compound	space group	functional	volume [Å³/atom]	experiment
AlB2-type tungsten diboride	-	OFR2	8.8	volume = 8.03 Å³/atom (diffraction)
Hg6S3Se2Te	P31m	DFT (r2SCAN)	28.7	-
SrGe2Se3	P-3m1	M06-SX	25.4	-
hexagonal YInCO	P63mc	DFT (PBEsol)	15.4	-